Simulation summary

## C (carbon) (Fmmm)
rVV10 results
atomic volume: 9.0 Å³ per atom
lab value: volume 8.74 Å³/atom (diffraction)

## MnLi₆Cl₈ (Fm3̄m)
DFT (LDA) results
atomic volume: 16.7 Å³ per atom